DFT results

[rVV10] C12H12CrO6 (No. 146), P = 1.5 GPa: V/N = 8.9 Å3/atom [measured: C12H12CrO6 (R3) at ambient pressure: volume = 10.30 Å³/atom (293 K, diffraction)]
[MACE-MPA-0 (machine-learned potential)] RuSrBa2Se6 (No. 87): V/N = 29.5 Å3/atom
[LDA] In3AuAs2Se2 (No. 115): V/N = 27.4 Å3/atom
[r²SCAN+rVV10] Hf3S5Te (No. 156): V/N = 23.6 Å3/atom
[PET-OMat-S (machine-learned potential)] Nb3W4Mo (P4/mmm): V/N = 16.8 Å3/atom
[PBEsol] Ag2GaSbSe4 (Cmme): V/N = 21.3 Å3/atom
[HSE06] KSeO4 (No. 2): V/N = 18.2 Å3/atom
[r2SCAN] Fe2YLaCSi2 (No. 8), +1.2% [010] uniaxial strain: V/N = 16.6 Å3/atom
[r²SCAN+D3(BJ)] AlGa7Se5S3 (No. 156): V/N = 23.4 Å3/atom
[r2SCAN] Zn3ScInSe6 (R3): V/N = 25.8 Å3/atom
[PET-OMat-S (machine-learned potential)] Pt5CoFe (No. 160): V/N = 14.6 Å3/atom
[r²SCAN+D3(BJ)] PtZr3S6Se2 (No. 156): V/N = 22.7 Å3/atom